Q: What does PET-OMat-S (machine-learned potential) give for Mn6ZnGe (P-6m2)?
A: The atomic volume is 12.0 Å³/atom.

Q: What does r2SCAN+rVV10 give for VMo2TaSe8 (#156) (+0.75% uniaxial strain along [11-20])?
A: The lattice parameter a is 3.358 Å, the cell parameter along the c axis is 25.97 Å, the crystallographic density D_x is 6.878 g/cm3, the mean nearest-neighbour distance is 2.538 Å, the minimum first-shell coordination distance d_min of Mo is 2.538 Å and the maximum first-shell Mo–neighbour separation r_max is 2.546 Å.

Task: estimate the PBEsol result for MgGa2GeO6 (#146).
Answer: m_e* 0.26 m₀

Task: estimate the MACE-MPA-0 (machine-learned potential) result for TaSn2Pt2Te10 (#12) (remark: doubtful: it includes the strain energy of another functional's geometry).
Answer: formation energy per atom -0.26 eV/atom

Q: What does BEEF-vdW give for ScNbRuIn (#99)?
A: The calculated band gap is 0.00 eV.

Q: What does PET-OMat-S (machine-learned potential) give for TaCuGa2 (#123)?
A: The bulk elastic modulus is 135 GPa.

Task: estimate the PBEsol+SOC result for CsEuTe2 (#194) (-1.2% uniaxial strain along [0001]).
Answer: mean density of states in a window of roughly ±0.2 eV centred on E_F 1.378 states/eV per atom, largest single-site spin moment (m_max) 6.317 μ_B and largest orbital moment magnitude on any atom 0.619 μ_B

Q: What does HSE06 give for LiLuS2 (#166) (-4.5% biaxial strain in the (0001) plane)?
A: The lattice strain Δd/d_0 of the (0001) planes is 2.339 %.

Task: estimate the PBEsol result for NbMnGa (#194) (remark: doubtful).
Answer: spin polarisation near the Fermi level -16.94 %

Task: estimate the Hartree-Fock result for RbCrS2O8 (#147) (+3.6% shear strain between [0001] and [1-100]).
Answer: largest single-site spin moment (m_max) 2.924 μ_B

Q: What does HSE06 give for MgGaAlS3Se (#9)?
A: The formation energy per atom is -1.09 eV/atom.

Task: estimate the r²SCAN result for barium metaniobate (#51) (+2.4% biaxial strain in the (001) plane) (remark: doubtful: the result may have an error that comes from the set-up or the analysis).
Answer: m_e* 0.69 m₀

Task: estimate the LDA result for CoNi2Si2 (I4/mmm).
Answer: calculated band gap 0.00 eV

Task: estimate the HSE06 result for Nb6Cu7 (#166) (on the lattice of Nb6Pt7).
Answer: magnetic moment per atom 0.23 μ_B/atom

Task: estimate the SevenNet-0 (machine-learned potential) result for Cd5CrNi2O8 (#123).
Answer: lowest optical-branch frequency at the BZ center (negative for an imaginary mode) -159.4 cm^-1

Q: What does optB88-vdW give for K4NiO4 (#12) (no spin)?
A: The mean density of states in a window of roughly ±0.4 eV centred on E_F is 1.199 states/eV per atom.

Task: estimate the PBEsol+D3 result for Cs2AgAuCl5F (#42).
Answer: atomic volume 26.7 Å³/atom

Task: estimate the r²SCAN result for Ga3Al2P4As (R3m) (+1.5% biaxial strain in the (0001) plane, other dimensions held).
Answer: m_e* 0.36 m₀

Task: estimate the WC result for silver tetracyanoborate (#215) (remark: doubtful).
Answer: hole effective mass (harmonic mean over directions) 4.078 m₀

Task: estimate the PBEsol result for NpGe3 (#123).
Answer: atomic volume 17.9 Å³/atom

Q: What does vdW-DF-cx give for Mg2AgAlTe4 (#121) (-1.5% biaxial strain in the (100) plane, other dimensions held)?
A: The calculated band gap is 1.99 eV.

Task: estimate the PBEsol result for KGdTe2 (#166).
Answer: atomic volume 34.9 Å³/atom
As measured, KGdTe2 (R-3m) has a volume of 35.66 Å³/atom (diffraction).

Q: What does TM give for Ti4TaC5 (#87) (at 10 GPa)?
A: The mean density of states in a window of roughly ±0.2 eV centred on E_F is 0.209 states/eV per atom.

Q: What does PBEsol give for B1 rubidium fluoride (+1% uniaxial strain along [110])?
A: The lowest optical-branch frequency at the BZ center (negative for an imaginary mode) is 143.1 cm^-1, the mean high-frequency relative permittivity is 2.139 and the orientationally averaged refractive index in the long-wavelength limit is 1.463.
When unstrained RbF (Fm-3m) is measured, the electronic permittivity is 1.96 and the refractive index is 1.396 (at 589 nm, 298 K).